Benchmark for C11H7AuIN (P-1)

### Volume
| source | value | notes |
|---|---|---|
| measured | 13.35 Å³/atom | 296 K, diffraction |
| r2SCAN+D3(BJ) | 12.73 Å³/atom | calculated |
| r2SCAN+rVV10 | 12.57 Å³/atom | calculated |
| rVV10 | 12.71 Å³/atom | calculated |